DFT results

crystal, symmetry, functional, remark, result, experimental value
α-NiMoO4, -, r2SCAN+U, -, slope of E_g versus pressure -11.2 meV/GPa; calculated band gap volume deformation potential 1.52 eV; calculated hydrostatic deformation potential of the lowest direct gap (dE/d ln V) 2.30 eV; logarithmic volume derivative of the magnetic moment -0.03; modulus of hydrostatic compression 136 GPa, -
CaSc2Te4, "Imma, #74", r2SCAN+rVV10, -, slope of E_g versus pressure -60.9 meV/GPa; calculated band gap volume deformation potential 2.51 eV; calculated hydrostatic deformation potential of the lowest direct gap (dE/d ln V) 2.51 eV; modulus of hydrostatic compression 41.3 GPa, -
Na(CH4ON2)Cl·H2O, "C2, #5", r2SCAN+rVV10, -, slope of E_g versus pressure 82.8 meV/GPa; calculated band gap volume deformation potential -1.52 eV; calculated hydrostatic deformation potential of the lowest direct gap (dE/d ln V) -3.18 eV; modulus of hydrostatic compression 18.3 GPa, -
Ce3Si6N11, "P4bm, #100", r2SCAN, -, slope of E_g versus pressure -16.6 meV/GPa; calculated band gap volume deformation potential 2.64 eV; calculated hydrostatic deformation potential of the lowest direct gap (dE/d ln V) 2.64 eV; logarithmic volume derivative of the magnetic moment 0.12; modulus of hydrostatic compression 160 GPa, -
Ba2Cu2AlF12, "P-1, #2", r2SCAN, -, slope of E_g versus pressure -3.4 meV/GPa; calculated band gap volume deformation potential 0.22 eV; calculated hydrostatic deformation potential of the lowest direct gap (dE/d ln V) 0.35 eV; logarithmic volume derivative of the magnetic moment 0.03; modulus of hydrostatic compression 64.5 GPa, -
BiSbTe3, "P2/m, #10", r2SCAN+rVV10, -, slope of E_g versus pressure -132 meV/GPa; calculated band gap volume deformation potential 3.72 eV; calculated hydrostatic deformation potential of the lowest direct gap (dE/d ln V) 3.72 eV; modulus of hydrostatic compression 28.2 GPa, -
AsTeSe, "C2/m, #12", r2SCAN+rVV10, -, slope of E_g versus pressure -229 meV/GPa; calculated band gap volume deformation potential 5.10 eV; calculated hydrostatic deformation potential of the lowest direct gap (dE/d ln V) 5.10 eV; modulus of hydrostatic compression 22.3 GPa, -
TeSe2, "C2/m, #12", r2SCAN+rVV10, -, slope of E_g versus pressure -128 meV/GPa; calculated band gap volume deformation potential 2.48 eV; calculated hydrostatic deformation potential of the lowest direct gap (dE/d ln V) 1.40 eV; modulus of hydrostatic compression 19.3 GPa, -
Mg2MnN2, C2/m, r2SCAN, -, slope of E_g versus pressure 20.2 meV/GPa; calculated band gap volume deformation potential -1.94 eV; calculated hydrostatic deformation potential of the lowest direct gap (dE/d ln V) -1.28 eV; logarithmic volume derivative of the magnetic moment 0.35; modulus of hydrostatic compression 95.7 GPa, -
C14H11N3S2, "P-1, #2", r2SCAN+rVV10, -, slope of E_g versus pressure -73.8 meV/GPa; calculated band gap volume deformation potential 1.03 eV; calculated hydrostatic deformation potential of the lowest direct gap (dE/d ln V) 0.87 eV; modulus of hydrostatic compression 13.9 GPa, -
Ba2CuO3, Immm, r2SCAN, -, slope of E_g versus pressure -2.0 meV/GPa; calculated band gap volume deformation potential 0.18 eV; calculated hydrostatic deformation potential of the lowest direct gap (dE/d ln V) -0.18 eV; logarithmic volume derivative of the magnetic moment 0.09; modulus of hydrostatic compression 91.2 GPa, -
LaAg(CO3)2, "C2/c, #15", r2SCAN, -, slope of E_g versus pressure 9.9 meV/GPa; calculated band gap volume deformation potential -0.36 eV; calculated hydrostatic deformation potential of the lowest direct gap (dE/d ln V) -0.09 eV; modulus of hydrostatic compression 36.4 GPa, -
CsCa(NO2)3, R3, r2SCAN, -, slope of E_g versus pressure -43.1 meV/GPa; calculated band gap volume deformation potential 1.26 eV; calculated hydrostatic deformation potential of the lowest direct gap (dE/d ln V) 0.95 eV; modulus of hydrostatic compression 29.1 GPa, -
Tb3CuSiSe7, "P6_3, #173", r2SCAN, 4f levels left out, slope of E_g versus pressure -45.7 meV/GPa; calculated band gap volume deformation potential 2.79 eV; calculated hydrostatic deformation potential of the lowest direct gap (dE/d ln V) 2.22 eV; modulus of hydrostatic compression 61.0 GPa, -
Cr2NiB2, "Immm, #71", r2SCAN, -, slope of E_g versus pressure 8.9 meV/GPa; calculated band gap volume deformation potential -1.90 eV; calculated hydrostatic deformation potential of the lowest direct gap (dE/d ln V) 1.93 eV; logarithmic volume derivative of the magnetic moment 2.26; modulus of hydrostatic compression 212 GPa, -
Rb2NbF6, P-3m1, r2SCAN, -, slope of E_g versus pressure -8.4 meV/GPa; calculated band gap volume deformation potential 0.25 eV; calculated hydrostatic deformation potential of the lowest direct gap (dE/d ln V) 0.10 eV; logarithmic volume derivative of the magnetic moment 0.04; modulus of hydrostatic compression 30.1 GPa, -
Zn(OH)2, "P2_12_12_1, #19", r2SCAN, -, slope of E_g versus pressure 25.0 meV/GPa; calculated band gap volume deformation potential -1.13 eV; calculated hydrostatic deformation potential of the lowest direct gap (dE/d ln V) -1.13 eV; modulus of hydrostatic compression 45.3 GPa, -
K2PtAs2, Cmcm, r2SCAN+rVV10, -, slope of E_g versus pressure -149 meV/GPa; calculated band gap volume deformation potential 3.89 eV; calculated hydrostatic deformation potential of the lowest direct gap (dE/d ln V) 1.58 eV; modulus of hydrostatic compression 26.1 GPa, -
NaSr2CrF8, "P2_1/c, #14", r2SCAN+U, -, slope of E_g versus pressure 10.8 meV/GPa; calculated band gap volume deformation potential -0.56 eV; calculated hydrostatic deformation potential of the lowest direct gap (dE/d ln V) -0.58 eV; logarithmic volume derivative of the magnetic moment 0.02; modulus of hydrostatic compression 51.8 GPa, -
Ba9Ca3La4Fe8O30, P1, r2SCAN+U, -, slope of E_g versus pressure -15.4 meV/GPa; calculated band gap volume deformation potential 1.52 eV; logarithmic volume derivative of the magnetic moment 0.07; modulus of hydrostatic compression 98.5 GPa, -
BaPtS3, "P6_3/mmc, #194", r2SCAN, -, slope of E_g versus pressure -46.1 meV/GPa; calculated band gap volume deformation potential 2.20 eV; calculated hydrostatic deformation potential of the lowest direct gap (dE/d ln V) 2.60 eV; modulus of hydrostatic compression 47.6 GPa, -
Mg2ZnAsN, "P4/mmm, #123", r2SCAN, -, slope of E_g versus pressure 17.5 meV/GPa; calculated band gap volume deformation potential -1.78 eV; calculated hydrostatic deformation potential of the lowest direct gap (dE/d ln V) -3.96 eV; modulus of hydrostatic compression 102 GPa, -
CH3N2ORb, "Pbca, #61", r2SCAN+rVV10, -, slope of E_g versus pressure 152 meV/GPa; calculated band gap volume deformation potential -3.89 eV; calculated hydrostatic deformation potential of the lowest direct gap (dE/d ln V) -3.82 eV; modulus of hydrostatic compression 25.6 GPa, -
C12H7N3OS, "Cc, #9", r2SCAN+rVV10, -, slope of E_g versus pressure -93.9 meV/GPa; calculated band gap volume deformation potential 1.18 eV; calculated hydrostatic deformation potential of the lowest direct gap (dE/d ln V) 1.22 eV; modulus of hydrostatic compression 12.5 GPa, -
KAsO2, "Pbcm, #57", r2SCAN, -, slope of E_g versus pressure -117 meV/GPa; calculated band gap volume deformation potential 2.50 eV; modulus of hydrostatic compression 21.5 GPa, -
YInTeO6, "P-31c, #163", r2SCAN, -, slope of E_g versus pressure 43.5 meV/GPa; calculated band gap volume deformation potential -6.14 eV; calculated hydrostatic deformation potential of the lowest direct gap (dE/d ln V) -6.31 eV; modulus of hydrostatic compression 141 GPa, -
EuMnSbF, "P4/nmm, #129", r2SCAN, -, slope of E_g versus pressure -19.1 meV/GPa; calculated band gap volume deformation potential 0.95 eV; calculated hydrostatic deformation potential of the lowest direct gap (dE/d ln V) 0.90 eV; logarithmic volume derivative of the magnetic moment 0.16; modulus of hydrostatic compression 49.9 GPa, -
CsCa(CO3)F, "P-62m, #189", r2SCAN, -, slope of E_g versus pressure 57.4 meV/GPa; calculated band gap volume deformation potential -3.12 eV; calculated hydrostatic deformation potential of the lowest direct gap (dE/d ln V) -3.12 eV; modulus of hydrostatic compression 54.3 GPa, -
(H3O)Ag(HSO4)2, "P2_1/c, #14", r2SCAN+rVV10, -, slope of E_g versus pressure 45.0 meV/GPa; calculated band gap volume deformation potential -1.40 eV; calculated hydrostatic deformation potential of the lowest direct gap (dE/d ln V) -1.35 eV; modulus of hydrostatic compression 31.0 GPa, -
monoclinic NaNiO2, -, r2SCAN+U, -, slope of E_g versus pressure -0.6 meV/GPa; calculated band gap volume deformation potential 0.07 eV; calculated hydrostatic deformation potential of the lowest direct gap (dE/d ln V) -0.07 eV; logarithmic volume derivative of the magnetic moment 0.78; modulus of hydrostatic compression 123 GPa, "bulk modulus = 119.6 GPa (monoclinic Jahn-Teller distorted layered, 290 K, high-pressure neutron powder diffraction)"
Rb2Ni(SO4)2·6H2O, "P2_1/c, #14", r2SCAN+U, -, slope of E_g versus pressure 57.8 meV/GPa; calculated band gap volume deformation potential -1.64 eV; calculated hydrostatic deformation potential of the lowest direct gap (dE/d ln V) -3.77 eV; logarithmic volume derivative of the magnetic moment -0.02; modulus of hydrostatic compression 28.3 GPa, -
Rb2PtH4, P42/mnm, r2SCAN, -, slope of E_g versus pressure 90.3 meV/GPa; calculated band gap volume deformation potential -1.42 eV; calculated hydrostatic deformation potential of the lowest direct gap (dE/d ln V) -1.54 eV; modulus of hydrostatic compression 15.8 GPa, -